When Cd2Zn4S2TeSe3 (Cm) (-1% uniaxial strain along [001]) is calculated with DFT-r2SCAN, the calculated smallest direct gap is 1.331 eV.
We ran HSE06+D3 on C8H8OSe2 (P-1) and found that its calculated smallest direct gap is 2.690 eV.
We ran r2SCANh on C14H6Br2O2 (P-1) (at 8 GPa) and found that its calculated smallest direct gap is 1.554 eV.
We ran DFT-r2SCAN on CuAlSiTe4 (I-4) (-2% biaxial strain in the (001) plane) and found that its calculated smallest direct gap is 1.577 eV.
When Rb2TeCl4Br2 (I4/mmm) (+1.6% uniaxial strain along [110]) is calculated with PBEsol+D3, the calculated smallest direct gap is 2.582 eV.
When C4H4TlI3N2 (P-1) (uniaxial strain ε = -1.5% along [010]) is calculated with HSE06+D3(BJ), the calculated smallest direct gap is 2.940 eV.
We ran GW (G0W0@r2SCAN) on Rb2LaSbTe3S (Pm) and found that its calculated smallest direct gap is 2.453 eV.
When Sb2Se2Te (R-3m) (+1% uniaxial strain along [0001]) is calculated with TASK, the calculated smallest direct gap is 1.055 eV.
We ran r2SCANh on Bi2O2S (Pnnm) (+1% (100) biaxial strain) and found that its calculated smallest direct gap is 2.158 eV.
When ordered Mg0.25Hg0.25Zn0.5Te0.25Se0.75 (Cm) is calculated with TASK, the calculated smallest direct gap is 2.163 eV.
We ran HSE06+D3(BJ) on C14H12N2O4 (P-1) (at 6 GPa) and found that its calculated smallest direct gap is 3.370 eV and its hole effective mass (harmonic mean over directions) is 1.841 m0.
When Ag2GeSSe2 (Cmc21) (+1.2% (001) biaxial strain) is calculated with DFT-HSE06, the calculated smallest direct gap is 1.441 eV, the elastic strain energy is 1.933 meV/atom and the average in-plane stress (σxx + σyy)/2 (tensile > 0) is 0.871 GPa.
We ran DD-RSH-CAM on thiourea (CH4N2S) (Pnma) (at 3 GPa) and found that its calculated smallest direct gap is 5.751 eV.
When Ca2CdO3 (Immm) (on the lattice of Ca2MgO3) is calculated with DFT-HSE06, the calculated smallest direct gap is 4.665 eV, the VRH shear modulus G is 85.17 GPa, the aggregate Young's modulus Y (VRH) is 220.4 GPa, the Poisson's ratio (Hill) is 0.294, the polycrystalline longitudinal sound velocity is 7.359 km/s and the transverse sound velocity vt of the polycrystalline aggregate is 3.975 km/s.
When Ba2CdS3 (Pnma) is calculated with PBEsol+D3(BJ), the calculated smallest direct gap is 2.011 eV.
We ran DFT-HSE06 on gamma-MgH2 (Pbcn) and found that its calculated smallest direct gap is 4.876 eV and its hole effective mass (harmonic mean over directions) is 1.074 m0.
When PbSnZnSe3 (P3m1) is calculated with DFT-HSE06, the calculated smallest direct gap is 1.710 eV.
When YSc2GaN4 (Pmmm) is calculated with DFT-r2SCAN, the calculated smallest direct gap is 0.967 eV.
When CsLiZnS2 (I-4m2) is calculated with DFT (LDA), the calculated smallest direct gap is 2.492 eV.
When CsAuSe2 (P4/mbm) (at 1 GPa) is calculated with DFT-HSE06, the calculated smallest direct gap is 2.158 eV and the hole effective mass (harmonic mean over directions) is 1.046 m0.
When Pb2ZnS2Se (Cmc21) is calculated with N12-SX, the calculated smallest direct gap is 2.303 eV.
When SnGeO2 (Pc) (+0.5% biaxial strain in the (010) plane) is calculated with DD-RSH-CAM, the calculated smallest direct gap is 3.061 eV and the median photon energy of the optical transitions is 5.952 eV.
When Bi2WO6 (C2/m) is calculated with DFT-HSE06, the calculated smallest direct gap is 3.143 eV.
When α-GeS (shear strain of +1.8% between the [100] and [010] directions) is calculated with DFT-HSE06, the calculated smallest direct gap is 1.723 eV. Experiment gives unstrained GeS (Pnma) a smallest direct gap of 1.6 eV (single crystal, room-temperature absorption).
When CsNaPo (P4/nmm) is calculated with DFT-HSE06, the calculated smallest direct gap is 2.123 eV and the median photon energy of the optical transitions is 5.026 eV.
When C9H5N (P-1) is calculated with optB88-vdW, the calculated smallest direct gap is 2.930 eV.
When TiSHCl (R3m) is calculated with B1WC, the calculated smallest direct gap is 2.442 eV.
When Pb3ZnS2Te2 (P3m1) is calculated with evGW0@PBEsol, the calculated smallest direct gap is 1.689 eV.
We ran DFT-HSE06 on orthorhombic InS and found that its calculated smallest direct gap is 2.343 eV and its hole effective mass (harmonic mean over directions) is 0.345 m0. Experiment gives it a smallest direct gap of 2.58 eV (orthorhombic, single crystal, 10 K, optical absorption).
We ran DD-RSH-CAM+SOC on ThZrTiO6 (Cm) (-1.6% uniaxial strain along [100]) and found that its calculated smallest direct gap is 6.494 eV.
When Tl3SeO4F (I4/mcm) (uniaxial strain ε = +2.4% along [001]) is calculated with mBJ, the calculated smallest direct gap is 3.866 eV.
When Al2Si2O7 (P21/c) is calculated with DD-r2SCANH, the calculated smallest direct gap is 9.215 eV.